First-principles data

BiSbTe3 [P21/m] (+0.5% biaxial strain in the (001) plane) was studied in HSE03, where its calculated band gap equals 0.33 eV.
Within DFT (r2SCAN), a sheet of WSeTe is found to have a calculated band gap of 1.60 eV.
Within DFT-PBEsol, Co2RhNiP2 [P-62m] (+2% uniaxial strain along [0001]) is found to have a calculated band gap of 0.00 eV.
trigonal La1 Lu1 O3 [P3m1] was studied in HSE03, where its calculated band gap equals 5.06 eV. Experimentally, La1 Lu1 O3 (Pnma) has an optical gap of 5.6 eV (at an unstated temperature, on a single crystal).
Mn2Ag3Ni3 [P-4m2] was studied in DFT-PBEsol, where its calculated band gap equals 0.00 eV.
Within r²SCAN+D4, cubic Cs1 K1 Te1 [F4̄3m] (on the lattice of CsKSe) is found to have a calculated band gap of 2.55 eV.
A sheet of PbSnCl4 (+2% uniaxial strain along a shortest lattice vector) was studied in DFT-PBEsol, where its calculated band gap equals 2.25 eV.
cubic Au3 Cd1 Ni1 Se4 [P4̄3m] was studied in DFT-PBEsol, where its calculated band gap equals 0.00 eV.
cubic Cl1 Na1 O6 Sr2 [Fm3̄m] was studied in PBE+D3(BJ), where its calculated band gap equals 1.27 eV.
Within HSE06@PBE, an isolated sheet of Te2 W1 is found to have a calculated band gap of 1.74 eV.
Within GW (G₀W₀@PBE), cubic Ca1 Cs1 Hf1 Nb1 O6 [F4̄3m] is found to have a calculated band gap of 3.80 eV.
monoclinic O2 Sn1 [C2/c] was studied in hybrid DFT (HSE06), where its calculated band gap equals 2.55 eV. Measurements on O2 Sn1 (rutile, P42/mnm) find a band gap of 3.7 eV (0 K).
orthorhombic K3 Nb2 O9 Ta1 [Amm2] (+1.5% biaxial strain in the (100) plane) was studied in DFT-PBEsol, where its calculated band gap equals 2.12 eV.
Within RPBE, rhombohedral Al2 La1 Lu1 O6 [R32] (-1.2% biaxial strain in the (0001) plane) is found to have a calculated band gap of 5.06 eV.
h-BN [P6₃/mmc] was studied in hybrid DFT (HSE06), where its calculated band gap equals 4.79 eV. In the lab, BN (P63/mmc) shows a band gap of 6.0 eV (hexagonal (α-BN), approximate).
Within HSE06@PBE, tetragonal LaOF [P4/nmm] (-1.2% uniaxial strain along [110]) is found to have a calculated band gap of 6.91 eV.
Within DFT-PBEsol, orthorhombic Li1 O3 Ta1 [Pnma] is found to have a calculated band gap of 2.57 eV. In experiments on Li1 O3 Ta1 (R3c), the band gap is 4.8 eV (powder, UV-vis diffuse reflectance).
MnRuCo2Pt2Ni2 [P4/mmm] (-3.6% biaxial strain in the (001) plane, other dimensions held) was studied in DFT (r2SCAN), where its calculated band gap equals 0.00 eV.
Within HSE06@PBE, orthorhombic Cd5 S4 Se1 [Imm2] is found to have a calculated band gap of 1.79 eV.
wurtzite GaP [P6₃mc] (-0.8% uniaxial strain along [0001]) was studied in HSE06@PBE, where its calculated band gap equals 2.08 eV. In the lab, GaP (P63mc) shows a band gap of 2.19 eV (nanostructure, film, 10 K, photoluminescence excitation).
monoclinic Pt1 S4 Ti1 [P2/m] was studied in GW (G₀W₀@PBEsol), where its calculated band gap equals 1.28 eV.
Within PBEsol+U, CdZnTe2 [P3m1] (-2.4% biaxial strain in the (0001) plane) is found to have a calculated band gap of 0.84 eV.
Within PBEsol+D3(BJ), In6P5Sb [Cm] (+0.5% uniaxial strain along [100]) is found to have a calculated band gap of 0.00 eV. In the lab, In6P5Sb (alloy, F-43m) shows a band gap of 1.03 eV (film, 10 K, fit to optical absorption spectrum).
Within DFT-PBEsol, siderite (FeCO₃) (+6.75% shear strain between [1-100] and [0001]) is found to have a calculated band gap of 0.00 eV.